Simulation summary

r2SCAN gives a two-dimensional (2D) nanosheet of tin(IV) sulfide (biaxial strain ε$_{∥}$ = +3%) (remark: without LO-TO splitting) a highest Γ-point phonon frequency of 345 cm⁻¹.

PET-MAD-S 1.6 (machine-learned potential) predicts that GeSi$_{5}$N$_{8}$ (Pm) (uniaxial strain ε = +3% along [010]) has a strain energy per atom of 13.38 meV atom⁻¹ and a σ (uniaxial, tension positive) of 13.10 GPa.

PBEsol gives PbZn3SeSTe2 (Cm) (on the lattice of CdZn3SeSTe2) a computed minimum direct band gap of 1.136 eV.

PBEsol predicts that TiGeSi2O8 (P3m1) (at 5 GPa) has a hole effective mass m$_{h}$* harmonically averaged over directions of 1.852 m_e.

PBE predicts that Pt3Cd3Ga2 (Pmm2) has an average DOS within approximately ±0.2 eV of the Fermi level of 0.332 states/eV per atom.

PBEsol gives Cu$_{2}$PdCo$_{3}$ (P3m1) a net spin moment of 0.9 μB per atom.

PBE predicts that Ni$_{2}$Fe$_{2}$SiP (Pmc2$_{1}$) has a highest spin moment of any atom of 1.490 Bohr magnetons.

vdW-DF2 predicts that sodium antimonate (Cmcm) (remark: doubtful) has a hole effective mass m$_{h}$* harmonically averaged over directions of 1.579 m_e.

PBE predicts that spinel silicon nitride (remark: doubtful: it includes the strain energy of another functional's geometry) has a ΔH$_{f}$ of -1.0 eV atom⁻¹. When it is measured, the formation enthalpy is -776 kJ/mol (powder, oxide melt drop solution calorimetry).

PBEsol gives a sheet of ZrMoSe2Te2 (on the lattice of ZrVSe2Te2) (remark: doubtful) an E$_{vac}$ − E$_{F}$ of 4.7 eV.

r2SCAN predicts that CdSr (Pm-3m) (remark: without LO-TO splitting) has a highest Γ-point phonon frequency of 102 cm⁻¹.

r2SCAN gives Al$_{2}$In$_{3}$P$_{2}$As$_{3}$ (R3m) a hole effective mass m$_{h}$* harmonically averaged over directions of 0.213 m_e.

PBE0 gives PbCsHBr$_{2}$ (P4/mmm) a computed VBM–CBM gap of 1.2 eV.

revPBE predicts that SnTiPb$_{2}$O$_{6}$ (Pmm2) (biaxially strained by -0.75% in the (100) plane) has a hole effective mass m$_{h}$* harmonically averaged over directions of 0.597 m_e.

PBEsol gives a two-dimensional (2D) nanosheet of boron nitride (biaxial strain ε$_{∥}$ = +1.5%) (remark: without LO-TO splitting) a highest Γ-point phonon frequency of 1278 cm⁻¹.

PW91 predicts that NaSn3 (Pm-3m) (+2.4% uniaxial strain along [001]) (remark: doubtful) has a mean carrier speed at the Fermi energy of 6.926 10⁵ m/s.

PBE predicts that Ti$_{2}$AlCuO$_{6}$ (R3) (uniaxial strain ε = -2% along [1-100]) has a unit-cell edge length c of 13.69 Å, a ρ$_{calc}$ of 4.694 g/cc, a mean NN distance of 1.900 Å, a smallest first-neighbour distance of aluminum of 1.897 Å, a longest center-to-vertex distance in the Al coordination polyhedron of 2.007 Å and a mean transverse normal strain of 0.687 %.

PET-OMat-S (machine-learned potential) predicts that Fe$_{4}$GeSi$_{3}$ (R3) has a volume of 11 Å³/atom.

PBEsol0 predicts that indium(III) phosphide (under biaxial strain of +3% in the (001) plane, other dimensions fixed) has a computed VBM–CBM gap of 1.5 eV. Measurements on unstrained InP (sphalerite, F-43m) find a band gap of 1.35 eV (at Γ).

MACE-MPA-0 (machine-learned potential) predicts that Co$_{3}$Fe$_{4}$Mn (Cmm2) (biaxially strained by +1.5% in the (001) plane) has a volume of 12 Å³/atom.

PBEsol gives Ga$_{2}$InP$_{3}$ (I-4m2) (biaxially strained by +1.5% in the (110) plane) a strain along the (110) plane normal of -1.489 %.

PW91 predicts that gamma-Nb$_{4}$N$_{3}$ (I4/mmm) (under biaxial strain of +3% in the (001) plane, other dimensions fixed) has an average DOS within approximately ±0.2 eV of the Fermi level of 0.437 states/eV per atom.

r2SCAN gives Na3Sb (Pmm2) (on the lattice of Ag3Sb) an average DOS within approximately ±0.2 eV of the Fermi level of 0.255 states/eV per atom and a mean carrier speed at the Fermi energy of 7.811 10⁵ m/s.

SCAN gives Al$_{2}$TiLa$_{3}$O$_{9}$ (P4/mmm) (remark: doubtful: it includes the strain energy of another functional's geometry) a ΔH$_{f}$ of -3.7 eV atom⁻¹.

PBEsol predicts that BST50 (I4mm) (uniaxial strain ε = +4.5% along [100]) (remark: without LO-TO splitting) has a highest Γ-point phonon frequency of 765 cm⁻¹.

PBEsol gives Ga3AlSb4 (Pmm2) (+1.5% uniaxial strain along [010]) (remark: doubtful: the gap is so narrow that the bands may be inverted) an electron effective mass m* of 0.02 m_e.

PET-MAD-S 1.6+D3(BJ) (machine-learned potential) gives MoW$_{2}$S$_{6}$ (P3m1) (biaxially strained by +1.5% in the (0001) plane) a strain energy per atom of 7.909 meV atom⁻¹ and an average in-plane stress (tensile positive) of 4.635 GPa.

SevenNet-l3i5 (machine-learned potential) gives TiTaBa$_{2}$O$_{6}$ (Fm-3m) a polycrystalline shear modulus in the Voigt-Reuss-Hill approximation of 79.19 GPa, a Young's modulus (Voigt–Reuss–Hill average) of 200.7 GPa, a single-crystal elastic constant C11 of 243.3 GPa, a single-crystal elastic constant C12 of 93.66 GPa, a single-crystal elastic constant C44 of 82.25 GPa and a Poisson's ratio from the Hill-averaged bulk and shear moduli of 0.267.

GFN1-xTB (tight binding) gives luzonite-type InGa$_{3}$N$_{4}$ a polycrystalline shear modulus in the Voigt-Reuss-Hill approximation of 45.85 GPa, a Young's modulus (Voigt–Reuss–Hill average) of 118.2 GPa, a single-crystal elastic constant C11 of 135.7 GPa, a single-crystal elastic constant C12 of 72.05 GPa, a single-crystal elastic constant C44 of 58.57 GPa and a Poisson's ratio from the Hill-averaged bulk and shear moduli of 0.289.

HSE06 predicts that Mg1 Sb2 Sn1 (R3m, No. 160) (constrained to the MgSnBi2 lattice) has a computed VBM–CBM gap of 0.0 eV.

PBEsol predicts that dhcp aluminum (biaxially strained by +3% in the (0001) plane) has a volume of 17 Å³/atom. As measured, unstrained Al (Fm-3m) has a volume of 16.60 Å³/atom (diffraction).

GFN1-xTB (tight binding) gives Ga$_{2}$InAs$_{3}$ (P3m1) (biaxially strained by -0.8% in the (10-10) plane) (remark: without LO-TO splitting) a highest Γ-point phonon frequency of 251 cm⁻¹.